Calculated properties

[r2SCAN] ordered Hf0.75Zr2.25O (R32): surface energy of the most stable facet and termination = 1.64 J/m^2, work function Φ for the most stable facet and termination = 3.74 eV
[r2SCAN] rhombohedral Sb2Te3 (R-3m): cell volume per atom = 34.2 Å3/atom [measured: volume 31.97 Å³/atom (302 K, diffraction)]
[PBEsol] Ti5In2O2 (Imma): ΔH_f = -1.28 eV/atom
[r2SCAN] (001) Ba3O surface (Cmme): surface energy per unit area = 0.22 J/m^2
[r2SCAN] rubidium metaborate (R-3c): bulk modulus B = 33 GPa
[r2SCAN] Fe3PtSb8 (P2/m): bulk modulus B = 76 GPa
[r2SCAN+U] CaNiO3 (P6_322): shear modulus μ = 58 GPa, Young's modulus of elasticity = 151 GPa
[r2SCAN+rVV10] N2S3O5 (P2_1/c): cell volume per atom = 13.9 Å3/atom
[r2SCAN+U] La2FeGaO6 (P21/c): crystallographic density D_x = 6.89 g/cc, E_hull (compound itself excluded from the hull) = 4 meV atom⁻¹
[r2SCAN+D4] HoSbTe3 (R-3m): ΔH_f = -0.85 eV/atom
[r2SCAN] Cd2Mn3O8 (C2/m), (100) surface: ΔE_ads of undissociated CH4 at the r²SCAN level = -0.19 eV
[r2SCAN+rVV10] CuC3N7H2 (P2_1/c): ΔH_f = 0.14 eV/atom
[a fit to the RPA's screening (on r2SCAN's bands)] beta-gallium oxide: screening wavenumber = 1.46 Å⁻¹
[the study of a defect (r2SCAN, against HSE06's band edges, with one trapped carrier's self-interaction removed)] CeHf3O8 (P1), Sr-on-Ce substitution (Sr_{Ce}): defect formation enthalpy at mid-gap E_F under the growth conditions most favourable to the defect = 1.77 eV
[r2SCAN] (210) Li2AgSn surface (F-43m): work function = 3.81 eV
[PBEsol] Ca2CuAg (Amm2): cell volume per atom = 24.4 Å3/atom
[r2SCAN] Hf2Ti3N4 (P-3m1): cell volume per atom = 11.5 Å3/atom
[r2SCAN+rVV10] (011) K2AgVSe4 surface (Fddd): surface energy per unit area = 0.24 J/m^2
[PBEsol] CoSi4 (I4/mmm): crystallographic density D_x = 4.11 g/cc, E_hull (compound itself excluded from the hull) = 57 meV atom⁻¹, electronic density of states at the Fermi level N(E_F) = 0.25 per eV per atom
[r2SCAN] Cu16FeMo7O32 (P1): ΔH_f = -1.31 eV/atom
[r2SCAN+rVV10] (101) orthorhombic perovskite lanthanum scandate surface: surface energy per unit area = 1.65 J/m^2
[r2SCAN] HoFe3Ge2 (Pnma) (remark: 4f moments left out): maximum local moment m_max = 2.78 Bohr magnetons, saturation magnetization = 0.96 T, absolute DOS spin polarization at E_F = 3 %, min(E_non-FM) − E_FM = 8 meV per magnetic atom
[PBEsol] Hf3Ti2Ge3 (P6_3/mcm): net magnetization = 0.00 μB per atom
[r2SCAN] La3LuSe6 (Pnnm): crystallographic density D_x = 6.45 g/cc, E_hull (compound itself excluded from the hull) = -6 meV atom⁻¹, cohesive energy (E_coh) = 5.43 eV/atom
[r2SCAN] LiCu24Al7 (Imm2): bulk modulus B = 145 GPa
[HSE06] langasite-type STGS: ΔH_f = -2.78 eV/atom
[HSE06] PbB4O7 (Pmn21): computed band gap E_g = 5.63 eV
[rev-vdW-DF2] beta-As2Te3 (R-3m): net magnetization = 0.00 μB per atom
[r2SCAN] palmierite-type strontium phosphate: bulk modulus B = 96 GPa [measured: bulk modulus 89.5 GPa (powder, room-temperature synchrotron XRD in multianvil press to 20 GPa)]
[r2SCAN] (001) Y4Co3Ga16 surface (P4/mmm), without spin polarization: surface energy per unit area = 1.12 J/m^2
[r2SCAN] SrZrTeO6 (P312): computed band gap E_g = 3.43 eV
[HSE06] SrHfO3 (Pnma): computed minimum direct band gap = 5.86 eV, computed band gap in the presence of spin-orbit coupling = 5.76 eV [measured: SrHfO3 (Pnma): band gap 6.1 eV (film, spectroscopic ellipsometry)]